Calculated properties

We ran PBE on LiCoPdF6 [R3] and found that its volume is 13 Å³ per atom.

When C<sub>4</sub>S<sub>6</sub> [P2<sub>1</sub>/c] is calculated with r²SCAN+D4, the volume is 19 Å³ per atom. Experiment gives C4S6 (P21/c) a volume of 19.62 Å³/atom (293 K, diffraction).

We ran r2SCAN on cubic antiperovskite Ni<sub>3</sub>InC (ISPIN = 1) and found that its volume is 11 Å³ per atom.

We ran r²SCAN+rVV10 on Cs2NaNiO4 [P21/m] and found that its volume is 19 Å³ per atom.

We ran r²SCAN+D4 on monoclinic gallium monotelluride [C2/m] and found that its volume is 31 Å³ per atom. As measured, GaTe (C2/m) has a volume of 29.94 Å³/atom (diffraction).

When Ba2PbTeO6 [R-3] is calculated with r²SCAN+rVV10, the volume is 16 Å³ per atom.

When Ti<sub>2</sub>Nb<sub>4</sub>C [C2/m] is calculated with r²SCAN+rVV10, the volume is 16 Å³ per atom.

When WSeBr [F-43m] is calculated with r²SCAN+D4, the volume is 22 Å³ per atom.

We ran r²SCAN+rVV10 on Li<sub>2</sub>VF<sub>6</sub> [P-31m] and found that its volume is 10 Å³ per atom.

We ran r²SCAN+rVV10 on FeOCl-type titanium nitride iodide and found that its volume is 21 Å³ per atom. In the lab, it shows a volume of 20.68 Å³/atom (diffraction).

We ran r2SCAN on Gd<sub>4</sub>C<sub>2</sub>NF [R3m] and found that its volume is 18 Å³ per atom.

When BeGeN<sub>2</sub> [Pm] is calculated with HSE06, the volume is 9 Å³ per atom.

We ran r²SCAN+rVV10 on TaO2Br [Cmcm] and found that its volume is 17 Å³ per atom.

When SrTiF<sub>4</sub> [I4<sub>1</sub>/amd] is calculated with r²SCAN+U, the volume is 14 Å³ per atom.

We ran r²SCAN+rVV10 on Pd<sub>2</sub>PtS<sub>6</sub> [P2<sub>1</sub>/c] and found that its volume is 19 Å³ per atom.

When AgCuSe [P4/nmm] is calculated with r2SCAN, the volume is 18 Å³ per atom. Experiment gives AgCuSe (Pmmn) a volume of 17.57 Å³/atom (diffraction).

We ran r2SCAN on Ca2LaF7 [Imm2] and found that its volume is 13 Å³ per atom.

When CaBi<sub>2</sub>Te<sub>4</sub> [R-3m] is calculated with rev-vdW-DF2, the volume is 34 Å³ per atom.

When Ba4PbBi3O12 [P2/m] is calculated with r2SCAN, the volume is 16 Å³ per atom.

When Pb<sub>2</sub>FeSbO<sub>6</sub> [C2/m] is calculated with r2SCAN, the volume is 13 Å³ per atom.

When Sn<sub>6</sub>SiO<sub>8</sub> [F-43m] is calculated with r2SCAN, the volume is 19 Å³ per atom. In experiments on Sn6SiO8 (P63mc), the volume is 18.77 Å³/atom (diffraction).

We ran r²SCAN+U on ordered K<sub>0.5</sub>Na<sub>0.5</sub>UO<sub>3</sub> [Pmc2<sub>1</sub>] and found that its volume is 15 Å³ per atom.

When polarite (Pd<sub>2</sub>PbBi) is calculated with r2SCAN, the volume is 21 Å³ per atom.

When NiSb2 [I4/mcm] is calculated with r2SCAN, the volume is 20 Å³ per atom. As measured, NiSb2 (Pnnm) has a volume of 20.95 Å³/atom (diffraction).